C₁₀H₁₈Cl₄CuN₄ in P1̄, no. 2 was studied in r²SCAN+rVV10, where its volume equals 11 Å³ per atom.

Within r2SCAN, Nb4Rh5In in P4/mmm is found to have a volume of 16 Å³ per atom.

Y₃Zn₂Ga in P4/mmm, no. 123 was studied in r2SCAN, where its volume equals 23 Å³ per atom.

In the lab, Pd3B (Pnma) shows a volume of 12.49 Å³/atom (diffraction). Pd₃B in Imm2, no. 44 was studied in r2SCAN, where its volume equals 13 Å³ per atom.